cubic BAs, at a pressure of 7.5 GPa / GW (G0W0@PBE) / theoretical minimum direct energy gap 4.178 eV [expt.: BAs (zinc blende, F-43m) at ambient pressure: smallest direct gap 4.12 eV (300 K, spectroscopic ellipsometry)]
wurtzite GaN (P6₃mc, No. 186) / r2SCAN meta-GGA / theoretical minimum direct energy gap 2.340 eV [expt.: band gap 3.39 eV (bulk)]
rock-salt RbBr (Fm-3m), at 4.5 GPa / HSE06@PBE / theoretical minimum direct energy gap 6.027 eV [expt.: RbBr (Fm-3m) at ambient pressure: band gap 7.5 eV (at an uncertain temperature)]
Al₃PAs₂ (P3m1, No. 156), (101̄0) plane strained biaxially by +1% / HSE06+D3(BJ) / theoretical minimum direct energy gap 2.872 eV
antifluorite Li2Te (Fm-3m) / HSE06@PBE / theoretical minimum direct energy gap 4.024 eV
CaGaSnH (P3m1) / TPSS / theoretical minimum direct energy gap 0.851 eV
Zn2SeTe (P-4m2), at 4 GPa / PBE0@PBE / theoretical minimum direct energy gap 2.777 eV [expt.: ZnSe0.5Te0.5 (alloy, F-43m) at ambient pressure: band gap 2.12 eV]
3C-GaP, (001) plane strained biaxially by +1.2% / GW (G0W0@PBE) / theoretical minimum direct energy gap 2.572 eV [expt.: unstrained GaP (F-43m): smallest direct gap 2.76 eV (300 K)]
AlBP₂ (R3m, No. 160), (112̄0) plane strained biaxially by -0.5% / PBE0@PBE / theoretical minimum direct energy gap 2.999 eV
CdCO₃ (R3̄c, No. 167), keeping the ZnCO₃ lattice / HSE06@PBE / theoretical minimum direct energy gap 6.311 eV
CdZnTe2 (R3m) / HSE06@PBE / theoretical minimum direct energy gap 1.550 eV
antifluorite Na₂S, (001) plane strained biaxially by +2% / HSE06@PBE / theoretical minimum direct energy gap 3.354 eV
3C-SiC (F4̄3m, No. 216), +2% uniaxial strain parallel to [001] / GFN1-xTB (tight binding) / theoretical minimum direct energy gap 3.813 eV [expt.: unstrained SiC (3C, F-43m): smallest direct gap 6.0 eV (298 K)]
ScAlN₂ (P4/nmm, No. 129) / HSE06 hybrid DFT / theoretical minimum direct energy gap 1.271 eV
TiSiO₄ (I4̄m2, No. 119), +2.4% uniaxial strain parallel to [110] / GW (G0W0@PBE) / theoretical minimum direct energy gap 4.268 eV
zinc blende ZnS, at a pressure of 4.5 GPa / GW (G0W0@PBE) / theoretical minimum direct energy gap 3.612 eV [expt.: ZnS (cubic, F-43m) at ambient pressure: band gap 3.68 eV (298 K)]
rock salt SrSe, shear strain of +2.25% between the [001] and [110] directions / HSE06@PBE / theoretical minimum direct energy gap 3.666 eV [expt.: unstrained SrSe (NaCl type, Fm-3m): smallest direct gap 4.47 eV (single crystal, 2 K, direct gap at X point)]
InScN2 (R3m) / DFT (PBE) / theoretical minimum direct energy gap 1.384 eV
MgBe₂N₂ (P3̄m1, No. 164), -0.5% uniaxial strain parallel to [0001] / PBE0 / theoretical minimum direct energy gap 7.286 eV
MgGeN₂ (P3m1, No. 156), +1.5% (0001) biaxial strain, out-of-plane dimension fixed / r2SCAN+D3(BJ) / theoretical minimum direct energy gap 0.437 eV [expt.: MgGeN2 (Pna21): band gap 4.28 eV (film, optical transmittance)]
RbSnAs (P63mc), on the lattice of KSnAs / GW (G0W0@PBE) (remark: doubtful: the step to a band edge, which was taken from another method's bands, may not hold here) / theoretical minimum direct energy gap 0.663 eV
B20 RuSi / optB88-vdW / theoretical minimum direct energy gap 0.332 eV [expt.: band gap 0.31 eV (activated resistivity)]
rock-salt SrTe (Fm-3m) / DFT (PBE) / theoretical minimum direct energy gap 2.489 eV [expt.: smallest direct gap 3.6 eV (optical spectroscopy)]
rock salt BaSe, -1.5% uniaxial strain parallel to [110] / HSE06@PBE / theoretical minimum direct energy gap 2.887 eV [expt.: unstrained BaSe (NaCl type, Fm-3m): smallest direct gap 3.66 eV (single crystal, 2 K, direct gap at X point)]
hexagonal La₂O₃ (P3̄m1, No. 164), at a pressure of 8 GPa / GW (G0W0@PBE) / theoretical minimum direct energy gap 5.625 eV [expt.: La2O3 (C-form, Ia-3): optical gap 5.6 eV (film, onset of strong absorption, UV absorption edge)]
LiBaSb (P63/mmc) / DFT (PBEsol) / theoretical minimum direct energy gap 0.770 eV
LiF (Fm3̄m, No. 225), +0.5% uniaxial strain parallel to [001] / HSE06@PBE / theoretical minimum direct energy gap 11.39 eV [expt.: unstrained LiF (NaCl structure, Fm-3m): band gap 13.6 eV]
rock salt CaS, +2.4% (001) biaxial strain, out-of-plane dimension fixed / HSE06@PBE / theoretical minimum direct energy gap 4.447 eV [expt.: unstrained CaS (NaCl structure, Fm-3m): smallest direct gap 5.34 eV (2 K, at X)]
K₂SrC₂O₆ (R3̄m, No. 166) / DFT (PBEsol) / theoretical minimum direct energy gap 3.928 eV
GaInN₂ (R3m, No. 160) / HSE06@PBE / theoretical minimum direct energy gap 1.174 eV [expt.: In0.5Ga0.5N (alloy, wurtzite, P63mc): band gap 1.75 eV (film, 295 K, optical absorption)]
rock salt BeO / HSE06@PBE / theoretical minimum direct energy gap 10.66 eV [expt.: BeO (P63mc): band gap 10.6 eV]
CaMg₂N₂ (P3̄m1, No. 164) / revPBE+SOC / theoretical minimum direct energy gap 2.233 eV [expt.: band gap 3.2 eV (trigonal P-3m1, powder, 300 K, diffuse reflectance)]